Computed values

ordered Hf<sub>0.25</sub>Zr<sub>0.75</sub>O<sub>2</sub> (space group P-42m, No. 111), -1% (110) biaxial strain by DFT-PBEsol (remark: doubtful) -> hole effective mass m<sub>h</sub>* harmonically averaged over directions 1.538 m_0
ordered Sc<sub>0.75</sub>Al<sub>0.25</sub>N (space group R-3m, No. 166), -1.5% [11-20] uniaxial strain, lateral dimensions fixed by DFT-PBE (remark: doubtful: the gap is so narrow that the bands may be inverted) -> hole effective mass m<sub>h</sub>* harmonically averaged over directions 0.407 m_0
ScGaAl<sub>2</sub>N<sub>4</sub> (space group Cm, No. 8) by DFT-PBE -> hole effective mass m<sub>h</sub>* harmonically averaged over directions 1.673 m_0
InAlCdO<sub>4</sub> (space group R3m, No. 160) by DFT-PBE -> hole effective mass m<sub>h</sub>* harmonically averaged over directions 2.989 m_0
InAlSb2 (space group Cm) by DFT-PBE -> hole effective mass m<sub>h</sub>* harmonically averaged over directions 0.103 m_0
zinc-blende ZnS, +2.4% (001) biaxial strain by DFT (LDA) -> hole effective mass m<sub>h</sub>* harmonically averaged over directions 0.342 m_0, elastic strain energy 6.452 meV per atom, average of the two in-plane principal stresses (tension taken as positive) 2.260 GPa [experiment: unstrained ZnS (zincblende, F-43m): hole mass 0.59 m_e (300 K)]
In<sub>2</sub>GaAlO<sub>6</sub> (space group Cm, No. 8), +2.25% [100]/[010] shear strain by optB88-vdW (remark: doubtful) -> hole effective mass m<sub>h</sub>* harmonically averaged over directions 2.616 m_0
B5NP4 (space group Cm), -3% uniaxial strain along [010], other dimensions held by DFT-PBEsol -> hole effective mass m<sub>h</sub>* harmonically averaged over directions 0.288 m_0, elastic strain energy 13.10 meV per atom, σ (uniaxial, tension positive) -13.77 GPa
2H-tungsten(IV) selenide (space group P6<sub>3</sub>/mmc, No. 194), -3% (0001) biaxial strain by PBE+D3(BJ) -> hole effective mass m<sub>h</sub>* harmonically averaged over directions 0.567 m_0, elastic strain energy 28.15 meV per atom, average of the two in-plane principal stresses (tension taken as positive) -7.905 GPa [experiment: WSe2 (1H monolayer, P63/mmc): hole mass 0.4 m_e (monolayer, doped, scanning SET compressibility)]
ZrSiO4 (space group Imm2) by DFT-PBE (remark: doubtful) -> hole effective mass m<sub>h</sub>* harmonically averaged over directions 2.829 m_0
rutile TiO2 (space group P42/mnm), +0.75% shear strain between [100] and [001] by PW91 -> hole effective mass m<sub>h</sub>* harmonically averaged over directions 3.256 m_0 [experiment: unstrained TiO2 (anatase, I41/amd): hole mass 0.8 m_e]
indium trifluoride (InF<sub>3</sub>) (space group Pm-3m, No. 221), -2.4% (001) biaxial strain by DFT-PBEsol (remark: doubtful) -> hole effective mass m<sub>h</sub>* harmonically averaged over directions 1.339 m_0
ordered In<sub>0.5</sub>Ga<sub>0.5</sub>Se (space group P6<sub>3</sub>mc, No. 186) by PBE+D3(BJ) -> hole effective mass m<sub>h</sub>* harmonically averaged over directions 0.144 m_0, Hill shear modulus 16.54 GPa, VRH-averaged elastic modulus E 41.72 GPa, C<sub>11</sub> 75.42 GPa, C<sub>12</sub> 22.47 GPa
AsI3, sheet by DFT-PBE -> hole effective mass m<sub>h</sub>* harmonically averaged over directions 1.386 m_0
cadmium dichloride (CdCl<sub>2</sub>), free-standing 2D crystal by PBE+D3(BJ) (remark: doubtful) -> hole effective mass m<sub>h</sub>* harmonically averaged over directions 1.073 m_0
MgZn<sub>3</sub>SSe<sub>3</sub> (space group Pm, No. 6), +1% (001) biaxial strain by DFT (LDA) -> hole effective mass m<sub>h</sub>* harmonically averaged over directions 0.301 m_0, elastic strain energy 0.933 meV per atom, average of the two in-plane principal stresses (tension taken as positive) 0.720 GPa
HfTi3O8 (space group Immm), +2.25% biaxial strain in the (001) plane, other dimensions held by AM05 -> hole effective mass m<sub>h</sub>* harmonically averaged over directions 2.341 m_0, elastic strain energy 20.62 meV per atom, average of the two in-plane principal stresses (tension taken as positive) 12.90 GPa
trirutile magnesium ditantalate, ε_[001] = +1.6%, uniaxial by DFT-PBEsol (remark: doubtful) -> hole effective mass m<sub>h</sub>* harmonically averaged over directions 1.885 m_0
Ge<sub>3</sub>Si<sub>11</sub> (space group Imm2, No. 44), at a pressure of 6 GPa by DFT-PBEsol (remark: doubtful: the gap is so narrow that the bands may be inverted) -> hole effective mass m<sub>h</sub>* harmonically averaged over directions 0.201 m_0
YLuAl2O6 (space group P-3m1) by DFT-r2SCAN -> hole effective mass m<sub>h</sub>* harmonically averaged over directions 1.273 m_0
MgZnSSe (space group P3m1, No. 156) by DFT-PBE -> hole effective mass m<sub>h</sub>* harmonically averaged over directions 0.429 m_0
low kalsilite (KAlSiO<sub>4</sub>) by optB88-vdW -> hole effective mass m<sub>h</sub>* harmonically averaged over directions 1.975 m_0
B<sub>5</sub>P<sub>2</sub>As<sub>2</sub>Sb (space group Imm2, No. 44) by DFT-r2SCAN -> hole effective mass m<sub>h</sub>* harmonically averaged over directions 0.245 m_0
SnGeHf<sub>2</sub>O<sub>6</sub>, free-standing 2D crystal, biaxial in-plane strain ε = +0.5% by SCAN -> hole effective mass m<sub>h</sub>* harmonically averaged over directions 1.410 m_0